DFT results

silver aluminum sulfide (AgAlS2) (P3m1), ε_biax = -0.75% in the (11-20) plane; HSE06; calculated E_g^dir: 3.226 eV [experiment: unstrained AgAlS2 (I-42d): band gap = 3.13 eV (single crystal, room-temperature gap)]
MnFeB2 (Imm2); MACE-MPA-0 (machine-learned potential) (remark: without LO-TO splitting); ω_max(Γ): 751 cm⁻¹
Ta2ZrMoP4 (Pmm2); PBEsol; volume: 15.7 Å³ per atom
Ba3Sr2N2S2 (Cm); HSE06; arithmetic mean of the Voigt and Reuss shear moduli: 16.34 GPa; isotropic Young's modulus in the Voigt–Reuss–Hill (VRH) scheme: 43.26 GPa; ω_max(Γ) of the simulation cell: 355.6 cm⁻¹; mixing energy relative to Sr5N2S2 and Ba5N2S2 in the C2/m structure: 13.3 meV per atom; VRH Poisson's ratio: 0.324; longitudinal wave speed c_L in a polycrystal: 3.761 km s⁻¹